When rhombohedral TlAlF6 (thallium aluminum fluoride) (R-3, rhombohedral) is calculated with r2SCAN+rVV10, the average volume per atom is 12 Å^3/atom.
We ran DFT (r2SCAN) on monoclinic LaTmSiO5 (C2/c, monoclinic) and found that its average volume per atom is 14 Å^3/atom.
Measurements on CuI (F-43m) find a volume of 27.74 Å³/atom (diffraction). When marshite (CuI) is calculated with r2SCAN+D4, the average volume per atom is 27 Å^3/atom.
In the lab, Cs3Sb2I9 (P-3m1) shows a volume of 45.73 Å³/atom (diffraction). We ran r2SCAN+rVV10 on trigonal Cs3Sb2I9 (P-3m1, trigonal) and found that its average volume per atom is 45 Å^3/atom.
When tetragonal BeAl2S4 (beryllium aluminum sulfide) (I-4, tetragonal) is calculated with DFT (r2SCAN), the average volume per atom is 19 Å^3/atom.
We ran r2SCAN+rVV10 on triclinic CsInTi2O6 (cesium indium titanium oxide) (P-1, triclinic) and found that its average volume per atom is 15 Å^3/atom.
We ran DFT (r2SCAN) on tetragonal HfCuSi2 (hafnium copper silicide) (P4/nmm, tetragonal) and found that its average volume per atom is 15 Å^3/atom.
In experiments on CaMgSi (Pnma), the volume is 22.68 Å³/atom (100 K, diffraction). We ran DFT (r2SCAN) on hexagonal CaMgSi (calcium magnesium silicide) (P-62m, hexagonal) and found that its average volume per atom is 23 Å^3/atom.